[r2SCAN+rVV10] Ba2AlTe4 [P21/m]: bulk modulus B0 = 30 GPa
[r2SCAN+rVV10] MnNi4 [I4/m]: bulk modulus B0 = 196 GPa
[DFT-r2SCAN] Sr2CdO3 [Immm]: bulk modulus B0 = 105 GPa
[DFT-r2SCAN] Tb2RhAl4Si2 [I4/mmm]: bulk modulus B0 = 102 GPa
[DFT-r2SCAN] RbPt5Ge2 [P4/mmm]: bulk modulus B0 = 57 GPa
[DFT-PBEsol] TaRu7 [P-6m2]: bulk modulus B0 = 322 GPa
[DFT-r2SCAN] Zr5ZnSb2 [I4/mcm]: bulk modulus B0 = 117 GPa
[DFT-r2SCAN] Fe2Pd [Fd-3m]: bulk modulus B0 = 173 GPa
[DFT-r2SCAN] Pt7MoN16 [R-3]: bulk modulus B0 = 296 GPa
[DFT-r2SCAN] Ti4SiN2 [Cmcm]: bulk modulus B0 = 206 GPa
[DFT-r2SCAN] CoPt8 [I4/mmm]: bulk modulus B0 = 260 GPa
[r2SCAN+rVV10] zinc-blende indium monobismuthide: bulk modulus B0 = 38 GPa
[DFT-r2SCAN] ScNiC2 [P4/nmm]: bulk modulus B0 = 197 GPa
[r2SCAN+rVV10] Cs3CuS2 [R-3c]: bulk modulus B0 = 19 GPa
[DFT-r2SCAN] Cr4SiS8 [F-43m]: bulk modulus B0 = 69 GPa
[r2SCAN+rVV10] Zn2AlO2N [Pca21]: bulk modulus B0 = 170 GPa
[DFT-r2SCAN] Sr2BeSi2O7 [P-421m]: bulk modulus B0 = 113 GPa
[DFT-r2SCAN] cubic Laves phase SrPd2: bulk modulus B0 = 91 GPa
[DFT-PBEsol] Sc6FeSb2 [P-62m]: bulk modulus B0 = 82 GPa
[r2SCAN+rVV10] white elemental phosphorus [P-1]: bulk modulus B0 = 10 GPa; vs lab value: P (black, Cmce): bulk modulus = 30 GPa
[DFT-r2SCAN] BiTa3O9 [Pnma]: bulk modulus B0 = 160 GPa
[DFT-r2SCAN] Sc4Rh7Ge6 [Im-3m]: bulk modulus B0 = 166 GPa
[DFT-r2SCAN] Ba2Y2O5 [Ima2]: bulk modulus B0 = 90 GPa
[DFT-r2SCAN] ZrRhAs [F-43m]: bulk modulus B0 = 160 GPa
[r2SCAN+rVV10] Ag12HgS6 [R-3]: bulk modulus B0 = 56 GPa
[DFT-r2SCAN] SrIr [Cmcm]: bulk modulus B0 = 63 GPa
[DFT-r2SCAN] MoCo [R-3m]: bulk modulus B0 = 227 GPa
[r2SCAN+U] A-site-ordered perovskite LaMn3Cr4O12: bulk modulus B0 = 218 GPa
[r2SCAN+U] Rb2MgV2O7 [P-421m]: bulk modulus B0 = 41 GPa
[DFT-r2SCAN] CsSCN (caesium thiocyanate) [Pnma]: bulk modulus B0 = 13 GPa; vs lab value: bulk modulus = 13.2 GPa (adiabatic)
[DFT-r2SCAN] MgV2Ru3 [P4/mmm]: bulk modulus B0 = 196 GPa
[r2SCAN+rVV10] HgCd3Te4 [I-42m]: bulk modulus B0 = 43 GPa